Task: estimate the r²SCAN+rVV10 result for the (100) surface of KAgF3 (Pnma) (12.3 Å film).
Answer: E_vac − E_F 6.3 eV

Q: What does HSE give for a (010)-oriented surface of monoclinic Ba2Zn2PAsO (#8) (thickness t = 10.1 Å)?
A: The calculated bandgap is 1.7 eV.

Task: estimate the r²SCAN result for a substitutional tin impurity at the silicon site in trigonal tantalum disilicide (TaSi2) (#151) (1 of 18 replaced).
Answer: density of states N(E) averaged over approximately E_F ± 0.4 eV 0.287 states/eV per atom

Q: What does GGA-PBEsol give for rocksalt tin monoselenide (#225)?
A: The mean atomic volume is 26 A^3/atom.
Experiment gives it a volume of 27.27 Å³/atom (diffraction).